PBE+D3(BJ) run on ordered TaW0.5Mo0.5S4 (#8) finished: atomic volume = 18.1 Å³/atom
r2SCAN meta-GGA run on O8VWZr2 (#65), (001) in-plane biaxial strain of -0.5% finished: atomic volume = 12.0 Å³/atom
r2SCAN meta-GGA run on 2H-GaP finished: atomic volume = 20.6 Å³/atom [expt.: GaP (F-43m): volume = 20.24 Å³/atom (diffraction)]
DFT-LDA run on ordered MoSe0.5Te1.5 (#187), ordered P3m1 structure with 15% unlike-atom pairs finished: atomic volume = 23.4 Å³/atom
rev-vdW-DF2 run on C4PbSi4Sn (#156), (0001) in-plane biaxial strain of +2.4% finished: atomic volume = 15.6 Å³/atom
r2SCAN meta-GGA run on CuNiSn (#156) finished: atomic volume = 16.5 Å³/atom
DFT-LDA run on NbTi3Si2Ge2 (Pmmm), +1% uniaxial strain along [001] finished: atomic volume = 15.0 Å³/atom
DFT-LDA run on InGaAsSb (R3m), +1.5% biaxial strain in the (0001) plane finished: atomic volume = 28.4 Å³/atom
DFT (PBEsol) run on ordered Ga0.5Al0.5P0.75As0.25 (#160) finished: atomic volume = 20.9 Å³/atom
DFT (PBE) run on Ag2PdSn (#6), under uniaxial strain of -2% in the [001] direction finished: atomic volume = 18.4 Å³/atom
DFT (PBE) run on La2O6ScTi (#123) finished: atomic volume = 13.0 Å³/atom
revPBE run on GeBi2Se2Te2 (I-4m2) finished: atomic volume = 33.0 Å³/atom
PET-MAD-S 1.6 (machine-learned potential) run on NNa2O6Ta (#155) finished: atomic volume = 14.3 Å³/atom
AM05 run on YAgSTe (Pmm2) finished: atomic volume = 24.9 Å³/atom
SevenNet-l3i5 (machine-learned potential) run on Al2NP (#156) finished: atomic volume = 14.7 Å³/atom
DFT (PBE) run on Cs2I6Sn (#225), under uniaxial strain of +2% in the [111] direction finished: atomic volume = 49.1 Å³/atom [expt.: unstrained Cs2I6Sn (Fm-3m): volume = 43.67 Å³/atom (293 K, diffraction)]
r2SCAN meta-GGA run on rutile-type O2Zr, (100) in-plane biaxial strain of -1.2% finished: atomic volume = 12.8 Å³/atom [expt.: unstrained O2Zr (P21/c): volume = 11.88 Å³/atom (diffraction)]
MACE-MPA-0 (machine-learned potential) run on C2Ni6ScTe2 (#6), (100) in-plane biaxial strain of +1.2% finished: atomic volume = 14.7 Å³/atom
PET-OMat-S (machine-learned potential) run on C3Ta2V (#71), (100) in-plane biaxial strain of -1.5% finished: atomic volume = 10.4 Å³/atom
DFT-LDA run on InAlGaSb3 (Cm) finished: atomic volume = 29.9 Å³/atom
PET-OMat-S (machine-learned potential) run on Zr2NCl (P-6m2) finished: atomic volume = 15.4 Å³/atom
DFT (PBE) run on HfSnTi2O8 (P2) finished: atomic volume = 13.1 Å³/atom
CHGNet 0.3.0 (machine-learned potential) run on In2LiRh (#225) finished: atomic volume = 17.5 Å³/atom
DFT (PBEsol) run on Be2Ru (#194) finished: atomic volume = 9.4 Å³/atom